As4CdGeSnZn [P1] was studied in MACE-MPA-0 (machine-learned potential), where its B_0 equals 55 GPa.

Within PET-MAD-S 1.6 (machine-learned potential), CMg2NTi4 [P-3m1] is found to have a B_0 of 104 GPa.

rutile magnesium fluoride [P42/mnm] was studied in HSE06, where its B_0 equals 101 GPa. As measured, MgF2 (P42/mnm) has a bulk modulus of 100.99 GPa (rutile, single crystal, 298 K, adiabatic, Hill average from single-crystal constants, ultrasonic pulse).

Within PET-OMat-S (machine-learned potential), AsCs2Tl [P21/m] is found to have a B_0 of 9 GPa.

Fe3Pd2 [P4/mmm] was studied in PET-OMat-S (machine-learned potential), where its B_0 equals 154 GPa.

Within PBEsol, CdS3Zn2 [Cmc21] is found to have a B_0 of 73 GPa.

AlGa2Sc12Zn [Imm2] was studied in PET-OMAD-S (machine-learned potential), where its B_0 equals 62 GPa.

Within PET-MAD-S 1.6 (machine-learned potential), Pd5Sn [R32] is found to have a B_0 of 150 GPa.

PtSc6Se2 [P-62m] was studied in PBEsol, where its B_0 equals 88 GPa.

ordered Hg0.75Zn0.25Te [I-42m] was studied in SevenNet-0 (machine-learned potential), where its B_0 equals 37 GPa.

Within PBEsol, AgAsGa2Se2 [I-4m2] is found to have a B_0 of 62 GPa.

Within PET-MAD-S 1.6 (machine-learned potential), S4Sc5Si [I4/m] is found to have a B_0 of 90 GPa.

Within PBEsol, Sr4SbTe2Cl [I4/mmm] is found to have a B_0 of 32 GPa.

Within MACE-MPA-0 (machine-learned potential), Ag8Al [I4/mmm] is found to have a B_0 of 82 GPa.

Within r²SCAN, AuHgNi10 [C2/m] (remark: doubtful) is found to have a B_0 of 183 GPa.

Fe4Co3PtNi2 [P4mm] was studied in MACE-MPA-0 (machine-learned potential), where its B_0 equals 191 GPa.

Within PBEsol, CdSn3Se4 [R-3m] is found to have a B_0 of 60 GPa.

Within PBEsol, B4FeTa [P6/mmm] is found to have a B_0 of 323 GPa.

Within PBEsol, Co2AgAl3 [P4/mmm] is found to have a B_0 of 151 GPa.

Within PET-OMat-S (machine-learned potential), Ge3Nb4W [I4/mcm] is found to have a B_0 of 185 GPa.

Al8YZr3 [P3m1] was studied in PBEsol, where its B_0 equals 109 GPa.

Al2AsCuSe2 [I-4m2] was studied in PET-OMat-S (machine-learned potential), where its B_0 equals 65 GPa.

BaMgO5Y2 [Immm] was studied in PBEsol, where its B_0 equals 137 GPa.

Within PET-MAD-S 1.6 (machine-learned potential), GaY3 [Cmmm] is found to have a B_0 of 48 GPa.

Within HSE06, Ir4BiAs3S4 [R3] is found to have a B_0 of 175 GPa.

Ga2NTi3 [P4132] was studied in PET-MAD-S 1.6 (machine-learned potential), where its B_0 equals 128 GPa.

Nb4Sn3 [I4/mmm] was studied in PET-OMat-S (machine-learned potential), where its B_0 equals 132 GPa.

Within rigid-ion Morse (force field), gadolinium pyrogermanate [C2/m] is found to have a B_0 of 106 GPa.

BrI3LiMnNa [P1] was studied in PBEsol, where its B_0 equals 6 GPa.

CrMoN6Ta2W2 [C2/m] was studied in PET-OMat-S (machine-learned potential), where its B_0 equals 344 GPa.

Sb2SeTe2 [P2/m] was studied in rVV10, where its B_0 equals 35 GPa. When Sb2SeTe2 (R-3m) is measured, the bulk modulus is 44 GPa (powder, high-pressure X-ray diffraction).

BiNbTi6 [Amm2] was studied in r²SCAN, where its B_0 equals 115 GPa.